First-principles data

| formula | space group | system | experimental value | theory | calculated electronic band gap [eV] |
|---|---|---|---|---|---|
| Ag₂In₂SeSTe₂ | P1 | - | - | DFT-HSE06 | 1.0 |
| MgSnN₂ | I4₁/amd | - | MgSnN2 (alloy, Fm-3m): band gap 2.3 eV | DD-r²SCANH | 3.2 |
| ScNaTe2 | P-421m | on the lattice of ScAgTe2 | unstrained ScNaTe2 (R-3m): band gap 1.2 eV (powder, optical absorption) | DD-r²SCANH | 1.3 |
| Cd₄SSe₂Te | I4̄2m | - | - | r²SCAN+SOC | 1.0 |
| CGe₄Si | P3m1 | - | - | MS2 | 0.0 |
| Mg2ZrPt4Ge | P4/mmm | - | - | DFT-HSE06 | 0.0 |
| CaCo₂GeP | I4mm | - | - | DFT-HSE06 | 0.0 |
| CrWPt8Pd2 | Fmmm | - | - | r²SCAN+rVV10 | 0.0 |
| FeAsS | P2₁/c | - | band gap 0.78 eV | DFT-PBEsol | 0.8 |
| cubic diamond (C) | - | ε_[111] = +1.2%, uniaxial | unstrained C (diamond, Fd-3m): band gap 5.4 eV (298 K) | DFT-HSE06 | 5.3 |
| RbIrS2 | R-3m | - | - | DFT-HSE06 | 2.3 |
| InAl₃N₂As₂ | P3m1 | - | - | DFT-HSE06 | 0.0 |